{"compound": "Ni3Y2S2", "space_group": "R-3m", "method": "MACE-MPA-0 (machine-learned potential)", "shear modulus (Hill average) [GPa]": 26.92, "Young's modulus (Hill average) [GPa]": 72.18, "elastic constant C11 [GPa]": 118.7, "elastic constant C12 [GPa]": 57.86, "elastic constant C13 [GPa]": 54.86, "elastic constant C33 [GPa]": 107.6}
{"compound": "2H-silicon carbide", "space_group": "P6_3mc", "system": "under biaxial strain of -0.75% in the (10-10) plane", "lab value": "unstrained SiC (P63mc): volume 10.34 Å³/atom (diffraction)", "method": "GFN1-xTB (tight binding)", "volume [Å³ per atom]": 11.2}
{"compound": "antifluorite sodium selenide", "space_group": "Fm-3m", "system": "uniaxially strained by +1.5% along [001]", "lab value": "unstrained Na2Se (Fm-3m): density 2.5 g/cm³", "method": "DFT (PBEsol)", "density [g/cm³]": 2.653, "mean distance to the nearest neighbour [Å]": 2.940, "shortest distance from Na to its first shell of neighbours [Å]": 2.940, "longest distance from Na to its first shell of neighbours [Å]": 2.940, "mean transverse strain [%]": -0.363}
{"compound": "InScAl2N4", "space_group": "I-4", "system": "cell parameters taken from InGaAl2N4", "method": "DFT (PBEsol)", "mean distance to the nearest neighbour [Å]": 1.922, "mean distance from the Sc site to its 4 nearest neighbours [Å]": 2.053}
{"compound": "ordered CoGe0.25Si0.75", "space_group": "R3", "method": "DFT-LDA", "formation energy [eV per atom]": -0.63}
{"compound": "LuAuGe", "space_group": "P63mc", "system": "+4.5% biaxial strain in the (0001) plane", "lab value": "unstrained LuAuGe (P63mc): resistivity 90 μΩ cm (polycrystal, 300 K)", "method": "DFT (PBEsol)", "remark": "doubtful", "resistivity at 300 K [μΩ cm]": 53.9}
{"compound": "NaInO2 (sodium indate)", "space_group": "R-3m", "system": "uniaxially strained by -0.75% along [0001]", "method": "DFT (PBEsol)", "volume [Å³ per atom]": 12.3}
{"compound": "MgCu2-type lanthanum dialuminide", "method": "DFT (PBE)", "volume [Å³ per atom]": 22.5}
{"compound": "MgGeN2 (magnesium germanium nitride)", "space_group": "P3m1", "system": "under biaxial strain of -3% in the (0001) plane", "method": "PBE+D3", "volume [Å³ per atom]": 11.6}
{"compound": "cubic tantalum carbide", "system": "under biaxial strain of -1.6% in the (001) plane", "method": "MACE-MPA-0 (machine-learned potential)", "energy relative to the unstrained cell [meV/atom]": 15.74, "mean in-plane stress, positive in tension [GPa]": -14.63}
{"compound": "ScCuSn", "space_group": "F-43m", "method": "DFT (r2SCAN)", "volume [Å³ per atom]": 19.9}
{"compound": "ZnO (zinc oxide)", "space_group": "F-43m", "system": "at a pressure of 15 GPa", "lab value": "ZnO (P63mc) at ambient pressure: hole mass 0.59 m_e (overall value)", "method": "RPBE", "hole mass (harmonic mean over directions) [m_e]": 0.418}